1. GaSbSe3 (space group Cc): PBE mean atomic volume 29.3 Å³ per atom
2. RuIrCo (space group P3m1): PBEsol (remark: doubtful: it includes the strain energy of another functional's geometry) ΔHf 0.10 eV/atom
3. LuYO3 (space group P3m1): PBE electron effective mass 0.46 mₑ
4. Sc2AlGaN4 (space group P2/m), superlattice, 2/2 stacking: PBEsol mean atomic volume 10.1 Å³ per atom
5. CaSnF2I2 (space group P4mm): rev-vdW-DF2 ρ 5.028 g cm⁻³, average nearest-neighbor distance 2.704 angstrom, unit-cell parameter a 4.066 angstrom, cell length c 9.002 angstrom, average distance between Ca and its 4 nearest neighbours 2.363 angstrom
6. InTe, two-dimensional (2D) nanosheet, bilayer, parallel stacking, Te over In: PET-OMat-S+D3(BJ) (machine-learned potential) bilayer binding energy 0.305 J m⁻²
7. MoS2, two-dimensional (2D) nanosheet, bilayer, 180° twist, S above a hollow site: LDA calculated minimum vertical band gap 1.764 eV
8. MgLaScO4 (space group I4mm), superlattice, 1/1 stacking: r²SCAN calculated electronic band gap 3.21 eV
9. PtCoSi2 (space group Pmc21): PBE electronic density of states near the Fermi level (within about 0.4 eV) 0.264 states/eV per atom
10. HfTiTaNbN4 (space group P2/m), superlattice, 1/1 stacking: r²SCAN electronic density of states near the Fermi level (within about 0.4 eV) 0.389 states/eV per atom
11. BiFeO3 (space group R3c): LDA (remark: not the ground state) total magnetic moment per atom 0.69 μB/atom; vs observed: BiFeO3 (perovskite): saturation moment per atom 0.01 μB (in a saturating field, 5 K, weak ferromagnetism of canted antiferromagnet, epitaxial film, SQUID magnetometry)
12. GeBi2SeTe3, two-dimensional (2D) nanosheet: LAK (remark: doubtful) CBM depth below vacuum 4.04 eV
13. Cd3STe2 (space group Imm2): GLLB-SC electron effective mass 0.11 mₑ
14. Ca2SrMgSi2 (space group Pmc21), superlattice, 1/1 stacking: PBE mean atomic volume 27.0 Å³ per atom
15. BiAsSe2Te, two-dimensional (2D) nanosheet: r²SCAN (remark: doubtful) valence band maximum below the vacuum level 5.94 eV
16. Hf2ZrCBN (space group Pc), superlattice, 2/2 stacking: PBEsol ΔHf -1.21 eV/atom
17. Cs2Se (space group Fm-3m): HSE06 calculated electronic band gap 2.75 eV
18. CuAu-ordered Ga2AsP: PBEsol mean atomic volume 21.7 Å³ per atom
19. ZrN (space group P63/mmc): SevenNet-l3i5 (machine-learned potential) ΔHf -1.37 eV/atom; vs observed: ZrN (Fm-3m): formation enthalpy -365.5 kJ/mol (298 K)
20. PtClBr, two-dimensional (2D) nanosheet, double layer, interlayer rotation 180°, Br–Br eclipsed across the interface: r2SCAN+rVV10 calculated electronic band gap 0.00 eV
21. GaSe, two-dimensional (2D) nanosheet, bilayer, 180° twist, Se on top of Ga: r2SCAN+D3(BJ) bilayer binding energy 0.253 J m⁻²
22. ScAlB2N4 (space group P3m1), superlattice, 1/1 stacking: HSE06 calculated electronic band gap 3.13 eV
23. Cr2S2Se, two-dimensional (2D) nanosheet: PBE+D3(BJ) (remark: doubtful: the cells may be in different spin or electronic states, so their differences needn't come from the stated change) unit-cell parameter a 3.527 angstrom, average nearest-neighbor distance 2.290 angstrom
24. wurtzite HgSe (space group P63mc): optB88-vdW mean atomic volume 29.6 Å³ per atom; vs observed: HgSe (F-43m): volume 28.07 Å³/atom (diffraction)